First-principles data

I1 N1 U1, isolated sheet
functional: r²SCAN
remark: doubtful
calculated VBM–CBM gap: 0.00 eV

tetragonal scandium gallium aluminum nitride Sc2GaAlN4 (I-4, No. 82), +3% uniaxial deformation along [110]
functional: HSE06
calculated VBM–CBM gap: 3.98 eV

tetragonal intermetallic La2Ni3MnGa4 (P-4m2, No. 115)
functional: MS-B86bl
calculated VBM–CBM gap: 0.00 eV

Cu4Ge (P4/nbm)
functional: HSEsol
calculated VBM–CBM gap: 0.00 eV

zircon-type YbAsO4, -1.5% uniaxial deformation along [001]
functional: HSE06
remark: 4f levels left out
calculated VBM–CBM gap: 6.07 eV

orthorhombic intermetallic Fe4Co2PtNi3 (Amm2, No. 38), at 6 GPa
functional: r²SCAN
calculated VBM–CBM gap: 0.00 eV

hexagonal C2 Cr1 N2 W3 (P-6m2, No. 187)
functional: vdW-DF3-opt2
calculated VBM–CBM gap: 0.00 eV

monoclinic ordered GeS0.25Se0.75 (Pm, No. 6), +2% uniaxial deformation along [010]
functional: r²SCAN+rVV10
calculated VBM–CBM gap: 1.22 eV
lab value: GeS0.25Se0.75 (alloy, Pnma): band gap 1.27 eV (nanostructure, diffuse reflectance)

Pd3Ni13 (P-6m2), at 10 GPa
functional: PBEsol
calculated VBM–CBM gap: 0.00 eV

triclinic copper silver niobium oxide Cu3AgNb4O12 (P1, No. 1), at 7.5 GPa
functional: PBEsol
calculated VBM–CBM gap: 0.78 eV

Ca3Ga3Si2SbO14 (P321)
functional: HSE06
calculated VBM–CBM gap: 5.47 eV

Ta2Co (I4/mcm), -3% uniaxial strain along [110]
functional: PBEsol+DMFT
calculated VBM–CBM gap: 0.00 eV
lab value: unstrained Ta2Co (C16, I4/mcm): band gap 0 eV (a metal, no gap)

MnWCo3 (Cc), on the lattice of TaWCo3
functional: HISS
calculated VBM–CBM gap: 0.00 eV

monoclinic potassium lithium zinc oxide KLiZnO2 (C2/m, No. 12), +1.2% uniaxial deformation along [001]
functional: HSE06
calculated VBM–CBM gap: 3.94 eV

monoclinic Pt2 Se5 Te1 Ti1 (Cm, No. 8), at the lattice parameters of ZrPt2Se5Te
functional: r²SCAN+rVV10
calculated VBM–CBM gap: 0.34 eV

rhombohedral intermetallic CuIn2Bi (R3m, No. 160)
functional: LDA
calculated VBM–CBM gap: 0.00 eV

B2 IrAl (Pm-3m), +0.75% uniaxial strain along [001]
functional: OFR2
calculated VBM–CBM gap: 0.00 eV

trigonal Hf2 S1 Se5 Sn1 (P3m1, No. 156), (0001)-plane biaxial strain: -2%
functional: r²SCAN+rVV10
calculated VBM–CBM gap: 0.48 eV

rhombohedral ordered PbSe0.8Te0.2 (R3m, No. 160)
functional: MN12-SX
calculated VBM–CBM gap: 1.44 eV

V6PdSn (P3)
functional: PBEsol
calculated VBM–CBM gap: 0.00 eV

rhombohedral cesium technetium chloride CsTcCl6 (R-3m, No. 166)
functional: r²SCAN
calculated VBM–CBM gap: 0.00 eV

hexagonal cobalt nickel arsenide CoNiAs (P-62m, No. 189)
functional: TPSS
calculated VBM–CBM gap: 0.00 eV

trigonal C1 Hf2 N1 Nb2 (P3m1, No. 156), at the lattice parameters of Ti2Nb2CN
functional: WC
calculated VBM–CBM gap: 0.00 eV

Sr2Pt3CdSb4 (P-4m2)
functional: HSE06
calculated VBM–CBM gap: 0.00 eV